| crystal | space group | case | method | computed band-gap energy [eV] | measured |
|---|---|---|---|---|---|
| WSSe | P-3m1 | sheet, 5 layers | HSE06@PBE | 0.7 | WSSe (P3m1): optical gap = 1.89 eV (film, 1 layer, 4 K, reflectance contrast and photoluminescence) |